First-principles data

Within PBEsol, Ba₂CoZnO₂S₂ in P3m1, No. 156 ((0001) biaxial strain, ε = +3.6%) is found to have a theoretical band gap Eg of 0.33 eV. In₃Al₂PSb₄ in C2, No. 5 was studied in WC, where its electron effective mass m* equals 0.04 m₀. BaAgCrTe₃ in P2₁/m, No. 11 (magnetic ordering: ferromagnetic) was studied in MS1, where its harmonic average of the effective mass of holes over crystal directions equals 0.377 m₀ and its maximum atom-resolved spin moment equals 3.203 μB. Experimentally, CO (P63/mmc) has a bulk modulus of 1.338 GPa (single crystal, 67.6 K, adiabatic). Within r²SCAN+D3(BJ), alpha-CO in P213 is found to have a bulk modulus of 4 GPa. Cd3Pb2Se5 in Imm2 was studied in mBEEF, where its harmonic average of the effective mass of holes over crystal directions equals 0.907 m₀. Within r2SCAN, Sc₄Bi₃Se in Cmmm, No. 65 is found to have a volume of 25.5 Å³/atom. Within r2SCAN, Au₆InSn in Cmmm, No. 65 (applied [100]–[010] shear of +0.75%) is found to have a N(E) within ~0.2 eV of EF of 0.346 states/eV per atom, a strain energy Es of 0.054 meV atom⁻¹ and a shear component of the stress tensor of 0.120 GPa. Y₃Cu₂Au in P4/mmm, No. 123 was studied in HSE06, where its volume equals 22.0 Å³/atom. As measured, VO2 (phase not stated) has a band gap of 0.67 eV (semiconducting state, below transition). rutile VO₂ in P4₂/mnm, No. 136 (magnetic configuration: parallel) was studied in PBEsol, where its theoretical band gap Eg equals 0.00 eV. Within r2SCAN, W₂RuPt in P4/mmm, No. 123 is found to have a mean Fermi velocity ⟨vF⟩ of 6.602 10⁵ m/s, a Hill shear modulus of 177.4 GPa, an aggregate Young's modulus Y (VRH) of 451.1 GPa, a stiffness matrix element C11 of 466.8 GPa, a stiffness matrix element C12 of 299.3 GPa and a stiffness matrix element C13 of 220.3 GPa. Within PET-MAD-S 1.6 (machine-learned potential), Cd₂Hg₄S₃Se₃ in Cm, No. 8 is found to have a bulk modulus of 51 GPa. In₄BNP₄ in R3m, No. 160 (-1.2% [0001] uniaxial strain) was studied in N12, where its volume equals 20.1 Å³/atom. Within PET-MAD-S 1.6 (machine-learned potential), CsBrF₂ in P6₃/mmc, No. 194 (with the lattice vectors of CsIF₂) is found to have a stiffness matrix element C44 of 0.49 GPa, a Poisson's ratio (Voigt–Reuss–Hill average) of 0.415, a polycrystalline longitudinal elastic wave velocity vl of 2.144 km/s, a polycrystalline shear wave velocity of 0.817 km/s and a Debye temperature ΘD from the average sound velocity of 85.88 K. double perovskite Ca₂CoTeO₆ (magnetic ordering: ferromagnetic) was studied in HSE06, where its theoretical band gap Eg equals 3.52 eV. Within r2SCAN, Ta₂NbW₈ in C2/m, No. 12 (P = 3 GPa) is found to have a longest W bond length in the first coordination shell of 2.786 Å and a volumetric strain of -1.026 %. CrV₂CN₂ in Fmmm, No. 69 ((001)-plane biaxial strain: +1%, cell clamped out of plane) was studied in HSE06, where its total magnetic moment per atom equals 0.16 μ_B/atom. Within r2SCAN, V₅Ru₄Co in P4/mmm, No. 123 is found to have a total magnetic moment per atom of 0.54 μ_B/atom. Within PET-OMat-S (machine-learned potential), Mn₂Au₄Zn₃ in C2/m, No. 12 is found to have a lowest zone-centre optic mode frequency (negative when imaginary) of 45.05 cm⁻¹. Within LDA, CuInI₄ in C2/m, No. 12 (P = 8 GPa) is found to have a volume of 25.8 Å³/atom. MgHgS₂ in Cm, No. 8 ((001) biaxial strain, ε = -2%) was studied in HSE06, where its longest Hg bond length in the first coordination shell equals 2.558 Å and its strain component in the direction normal to (001) equals 2.490 %. Within PBEsol, GdCN2F in Cmcm is found to have a bulk modulus of 86 GPa. Within PET-OMat-S (machine-learned potential), Co3Al2Si in P-3m1 is found to have a stiffness matrix element C44 of 66.35 GPa, a Poisson's ratio (Voigt–Reuss–Hill average) of 0.321, a polycrystalline longitudinal elastic wave velocity vl of 6.727 km/s, a polycrystalline shear wave velocity of 3.457 km/s and a Debye temperature ΘD from the average sound velocity of 514.5 K. CuWS2Se2 in P-3m1 was studied in TM (remark: doubtful: it includes the strain energy of another functional's geometry), where its formation enthalpy equals -0.08 eV/atom. Within PBEsol, SrMnSO₆ in P312, No. 149 is found to have a formation enthalpy of -1.85 eV/atom. Within PBEsol, Y₈Pd in P6̄2m, No. 189 ((0001) biaxial strain, ε = -2.4%) is found to have a N(E) within ~0.2 eV of EF of 1.174 states/eV per atom, a strain energy Es of 8.855 meV atom⁻¹ and an average in-plane stress (σxx + σyy)/2 (tensile > 0) of -2.164 GPa. Within PET-OMAD-S+D3(BJ) (machine-learned potential), ScSiTe₃ in P3̄1m, No. 162 is found to have a formation enthalpy of -0.64 eV/atom. CaLaPd₂Si₄ in Amm2, No. 38 was studied in PET-OMat-S (machine-learned potential), where its lowest zone-centre optic mode frequency (negative when imaginary) equals 67.41 cm⁻¹. Within SevenNet-0 (machine-learned potential), TaMo₇ in P4/mmm, No. 123 (-2.4% [110] uniaxial strain) is found to have a volume of 16.1 Å³/atom. Within PBEsol, In3Al2Sb3As2 in Cm is found to have an energy at which optical absorption first reaches 10 per micrometre of 1.562 eV, a reflectance at 589 nm of 42.67 %, a n at 589 nm of 4.199, a k (589 nm) of 1.505, a n at 193 nm of 0.793 and a k (193 nm) of 2.152. Cd₄La₃CePd₈ in R3̄m, No. 166 was studied in MS-B86bl, where its volume equals 21.7 Å³/atom. ZrTa₃C₄ in C2/m, No. 12 (+0.8% [100] uniaxial strain) was studied in r2SCAN, where its cell length a equals 10.70 Å, its lattice constant b equals 3.187 Å, its cell length c equals 5.532 Å, its density ρ equals 12.20 g/cc, its ⟨dNN⟩ equals 2.237 Å and its minimum first-shell distance around Zr equals 2.305 Å. Mn3B in Pnma was studied in SCAN, where its N(E) within ~0.4 eV of EF equals 0.546 states/eV per atom, its spin polarisation near the Fermi level equals -29.65 % and its maximum atom-resolved spin moment equals 3.387 μB.